{"compound": "zinc cyanamide", "space_group": "R-3m", "method": "PBEsol", "ε(0)": 16.6}
{"compound": "ordered In0.5Al0.5N", "space_group": "P3m1", "method": "PET-MAD-S 1.6 (machine-learned potential)", "volume per atom [Å3/atom]": 12.9}
{"compound": "iodine trichloride", "space_group": "P-1", "system": "at 4 gigapascals", "method": "rVV10", "remark": "without LO-TO splitting", "highest Γ-point phonon frequency [cm⁻¹]": 332}
{"compound": "Mn2AlGe", "space_group": "I4mm", "system": "ε_[110] = -1%, uniaxial", "method": "r2SCAN", "unit-cell parameter a [Å]": 2.732, "lattice parameter c [Å]": 14.19, "density ρ [g cm⁻³]": 6.571, "mean distance to the closest neighbouring atom [Å]": 2.417, "distance from manganese to the closest atom in its first coordination shell [Å]": 2.323, "maximum distance from Mn to its first-shell neighbors [Å]": 2.943}
{"compound": "BaFBr", "space_group": "P4/nmm", "system": "fixed SrFBr cell", "method": "PBEsol", "calculated direct gap Eg,dir [eV]": 4.164, "expt.": "unstrained BaFBr (P4/nmm): optical gap 7.6 eV (excitation spectrum threshold)"}
{"compound": "ZnIn2O4", "space_group": "Imma", "method": "r2SCAN", "remark": "without LO-TO splitting", "highest Γ-point phonon frequency [cm⁻¹]": 661}
{"compound": "HfOsP", "space_group": "P-62m", "system": "fixed TiOsP cell", "method": "r2SCAN", "mean distance to the closest neighbouring atom [Å]": 2.458, "mean bond length between the Hf site and its 15 nearest neighbours [Å]": 2.891}
{"compound": "RbNa2BN2", "space_group": "I4/mmm", "system": "fixed KNa2BN2 cell", "method": "PBEsol", "remark": "without LO-TO splitting", "highest Γ-point phonon frequency [cm⁻¹]": 1676}
{"compound": "Sc2RuPt", "space_group": "P4/mmm", "system": "biaxially strained by +1% in the (100) plane", "method": "PET-OMAD-S (machine-learned potential)", "volume per atom [Å3/atom]": 16.6}
{"compound": "TiMoSi4C6", "space_group": "Pmm2", "method": "HISS", "density of states within about 0.4 eV of the Fermi energy [states/eV per atom]": 0.136}
{"compound": "titanite-type CaGe2O5", "space_group": "C2/c", "system": "uniaxial [010] strain of -3%, laterally clamped", "method": "r2SCAN", "ε(0)": 10.9, "expt.": "unstrained CaGe2O5 (phase not stated): static permittivity 10.9 (ceramic, at 10 GHz)"}
{"compound": "MnRh", "space_group": "Pm-3m", "system": "biaxially strained by +1.6% in the (110) plane", "method": "HSEsol", "density of states within about 0.2 eV of the Fermi energy [states/eV per atom]": 0.631, "near-EF spin polarization [%]": 34.01, "maximum site-projected spin moment [μ_B]": 4.220, "elastic strain energy [meV/atom]": 4.166, "direction-averaged in-plane stress σip (positive for tension) [GPa]": 3.096, "expt.": "unstrained MnRh (tetragonal CuAu (L1_0) type, P4/mmm): ordered moment 2.3 μB (for Mn, 77 K, neutron diffraction)"}
{"compound": "strontium scandate", "space_group": "Cmcm", "method": "r2SCAN", "min. optical phonon freq. at Γ (imag. as negative) [cm⁻¹]": 97.24, "isotropic average of the lattice thermal conductivity tensor at 300 K [W/m-K]": 8.745, "orientation-averaged phonon thermal conductivity at 300 K for isotopically pure material [W/m-K]": 8.769}
{"compound": "15R-ZnS", "space_group": "R3m", "system": "+1.5% biaxial strain in the (0001) plane", "method": "Stillinger-Weber (force field)", "elastic strain energy [meV/atom]": 2.543, "direction-averaged in-plane stress σip (positive for tension) [GPa]": 1.372}
{"compound": "GdSH", "space_group": "P63/mmc", "method": "PBEsol", "θD^el [K]": 425.2}
{"compound": "Sr2Mg4Bi3Sb", "space_group": "Amm2", "method": "Hartree-Fock", "volume per atom [Å3/atom]": 33.6}
{"compound": "SrPdZn3", "space_group": "I4mm", "method": "r²SCAN+rVV10", "volume per atom [Å3/atom]": 19.7}
{"compound": "HgAl2Se2", "space_group": "R-3m", "method": "HSE06", "E_form [eV per atom]": -0.66}
{"compound": "tribarium silicate", "space_group": "P-43m", "method": "PBEsol", "compression modulus [GPa]": 82}
{"compound": "Cs2SeI4", "space_group": "I4/mmm", "system": "biaxially strained by +3% in the (001) plane, cell otherwise fixed", "method": "PBEsol", "ε(0)": 7.2}
{"compound": "TaMo2Pt", "space_group": "Ama2", "method": "PBEsol", "remark": "without LO-TO splitting", "highest Γ-point phonon frequency [cm⁻¹]": 282}
{"compound": "Zr3AgZn2", "space_group": "P4/mmm", "system": "biaxially strained by -0.8% in the (001) plane", "method": "r2SCAN", "unit-cell parameter a [Å]": 3.258, "lattice parameter c [Å]": 10.66, "density ρ [g cm⁻³]": 7.519, "mean distance to the closest neighbouring atom [Å]": 2.884, "distance from silver to the closest atom in its first coordination shell [Å]": 2.992, "maximum distance from Ag to its first-shell neighbors [Å]": 3.599}
{"compound": "SiSn", "space_group": "P63mc", "method": "HSE06", "remark": "without LO-TO splitting", "highest Γ-point phonon frequency [cm⁻¹]": 360}
{"compound": "RbLaF4", "space_group": "P4/mmm", "method": "r2SCAN", "remark": "without LO-TO splitting", "highest Γ-point phonon frequency [cm⁻¹]": 371}
{"compound": "ordered Sr0.5Ca0.5SnN2", "space_group": "P4mm", "method": "PBEsol", "remark": "doubtful", "direction-averaged optical dielectric constant": 6.961, "long-wavelength refractive index n∞ averaged over polarisation directions": 2.638}
{"compound": "LiLu2O3H", "space_group": "Immm", "method": "PBEsol+SOC", "direction-averaged hole mass mh (harmonic mean) [m0]": 0.744}
{"compound": "ZrMo2S8", "space_group": "C2/m", "method": "r²SCAN+D3(BJ)", "volume per atom [Å3/atom]": 22.7}
{"compound": "MgAg2SnSe3Te", "space_group": "Cm", "method": "PET-OMat-S (machine-learned potential)", "polycrystalline shear modulus in the Voigt-Reuss-Hill approximation [GPa]": 13.08, "Young's modulus (Voigt–Reuss–Hill average) [GPa]": 35.46, "Poisson's ratio from the Hill-averaged bulk and shear moduli": 0.355, "polycrystalline longitudinal elastic wave velocity vl [km/s]": 3.393, "polycrystalline shear wave velocity [km/s]": 1.608, "θD^el [K]": 174.0}
{"compound": "Hg2Tl4Cl3F", "space_group": "C222", "method": "HSE06", "calculated energy band gap [eV]": 2.79}
{"compound": "SrMgZn", "space_group": "P4/nmm", "method": "HSE06", "calculated energy band gap [eV]": 0.00}
{"compound": "PbO", "space_group": "I4/m", "method": "LDA", "calculated direct gap Eg,dir [eV]": 1.390, "expt.": "PbO (P4/nmm): smallest direct gap 2.84 eV (300 K, optical absorption)"}
{"compound": "IrPdO4", "space_group": "Cmmm", "system": "biaxially strained by +2.25% in the (001) plane, cell otherwise fixed", "method": "PBEsol", "remark": "doubtful", "min. optical phonon freq. at Γ (imag. as negative) [cm⁻¹]": -87.53}